We ran PBE0 on NaBrF2 in R-3m (pressure: 10 GPa) and found that its calculated E_g is 3.20 eV.

When Bi3InS2Te4 in R3m is calculated with r2SCAN, the directionally averaged hole effective mass (harmonic mean) is 0.344 m₀.

When PdSiTe in Pca2_1 is calculated with r2SCAN, the θ_D from the mean sound velocity is 334.2 K.

When T′-La2CuO4 in I4/mmm (biaxial ε_∥ = +0.8%, (100) plane) is calculated with r2SCAN, the near-Fermi-level density of states (DOS, window half-width ≈ 0.2 eV) is 0.108 states/eV per atom, the strain energy per atom is 1.005 meV per atom and the average in-plane stress (σ_xx + σ_yy)/2 (tensile > 0) is 1.616 GPa.

We ran PBEsol+U on V2MoO8 in Cmm2 (+1.5% strain along [100], no Poisson relaxation) and found that its conduction-band effective mass is 0.93 m₀.

We ran PBEsol on Mn2Co2Al7 in C2/m (biaxial ε_∥ = +2%, (001) plane) (remark: doubtful: this method may have relaxed the cell to another structure than the given one) and found that its near-Fermi-level density of states (DOS, window half-width ≈ 0.4 eV) is 0.692 states/eV per atom, its near-E_F spin polarization is -4.99 % and its maximum site-projected spin moment is 0.153 μB.

When CaRuO4 in I4_1/amd (biaxial ε_∥ = -1%, (001) plane) is calculated with HSE06, the calculated E_g is 2.44 eV.

We ran MACE-MPA-0 (machine-learned potential) on VMnPd6 in P4/mmm and found that its elastic stiffness constant C44 is 100.2 GPa, its ν (Hill average) is 0.300, its v_L (polycrystal) is 5.042 km/s, its transverse sound velocity v_t of the polycrystalline aggregate is 2.696 km/s and its θ_D from the mean sound velocity is 362.9 K.

When Fe4Co3NiB4 in Amm2 is calculated with r2SCAN, the net spin moment is 1.14 μB/atom.

We ran r2SCAN on Pb2ZnS2Se in Cmc21 and found that its directionally averaged hole effective mass (harmonic mean) is 0.765 m₀.

We ran PBEsol on Mn13Fe3 in Amm2 (remark: doubtful) and found that its volume is 10.5 Å³/atom.

We ran r2SCAN on AuAgPd2In2 in P3m1 (ε_biax = +3% in the (0001) plane, all other strains zero) and found that its near-Fermi-level density of states (DOS, window half-width ≈ 0.2 eV) is 0.379 states/eV per atom and its average in-plane stress (σ_xx + σ_yy)/2 (tensile > 0) is 7.677 GPa.

When Tl2GeI4 in I4/mmm (lattice fixed to that of Cs2GeI4) is calculated with PBEsol, the ⟨d_NN⟩ is 3.179 Å and the average distance from the Tl site to its 9 nearest neighbors is 3.967 Å.

We ran r2SCAN on Hf5MoCo4 in P4/mmm and found that its volume is 16.4 Å³/atom.

When TiFe3Al2 in P4/mmm (ε_biax = -3.6% in the (001) plane, all other strains zero) is calculated with PBEsol, the net spin moment is 0.19 μB/atom.

We ran PET-OMat-S (machine-learned potential) on Ti6PdSn in P-3 and found that its volume is 17.1 Å³/atom.

When C5H4N2O2 in P2_1/m is calculated with HSE06+D3(BJ), the calculated minimum direct energy gap is 4.444 eV.

When Ruddlesden–Popper Sr3V2O7 in I4/mmm (at 1.5 GPa) is calculated with MS-B86bl, the net spin moment is 0.17 μB/atom.

We ran HSE06 on ordered In0.75Ga0.25N in P3m1 and found that its calculated E_g is 0.96 eV.

We ran LDA on Rb2CuCrCl6 in P-3m1 (120° spiral magnetic order) and found that its net spin moment is 0.00 μB/atom.

When Ba4PtAu in C2/m is calculated with PBEsol, the formation enthalpy is -0.55 eV atom⁻¹.

When ordered Sr5N2Se0.5S1.5 in P1 (biaxial ε_∥ = -3%, (010) plane) is calculated with HSE06, the calculated E_g is 1.67 eV.

When Ti2Co3Ni2Al3 in P4mm (at 8 GPa) is calculated with PBEsol (remark: doubtful), the lattice constant c is 14.73 Å and the maximum first-shell bond length around nickel is 2.844 Å.

We ran r2SCAN on Sr4SbNBr2 in P2_1/m and found that its formation enthalpy is -1.59 eV atom⁻¹.

As measured, FePt (P4/mmm) has a net moment of 1.7 μB/atom. When FePt in R-3m is calculated with PBEsol+SOC, the net spin moment is 1.53 μB/atom.

We ran r2SCAN on ordered Cd0.2Hg0.6Mg0.2Se in R3m (pressure: 1.5 GPa) and found that its lattice parameter a is 4.301 Å, its lattice constant c is 52.47 Å, its crystal density is 6.715 g/cm³, its ⟨d_NN⟩ is 2.619 Å and its average distance from the Se site to its 4 nearest neighbors is 2.631 Å.

When HfZr4In in P4/mmm is calculated with r2SCAN, the calculated E_g is 0.00 eV.

When IrPt2AgO6 in R3 is calculated with r2SCAN, the volume is 11.8 Å³/atom.

When Ga2AlP3 in Cm (pressure: 1 GPa) is calculated with GLLB-SC, the calculated E_g is 2.46 eV.

When Ca8Co in Fm-3m (-1.5% strain applied along the [110] axis) is calculated with r2SCAN, the strain energy per atom is 0.847 meV per atom and the σ_uniaxial (tensile > 0) is -0.487 GPa.

When V3B4 in Immm (at 2 GPa) is calculated with r2SCAN, the near-Fermi-level density of states (DOS, window half-width ≈ 0.2 eV) is 0.382 states/eV per atom.

When calcium ferrite-type CaAl2O4 in Pnma (+3% biaxial strain in the (001) plane) is calculated with PET-OMat-S (machine-learned potential), the strain energy per atom is 18.20 meV per atom and the average in-plane stress (σ_xx + σ_yy)/2 (tensile > 0) is 9.413 GPa.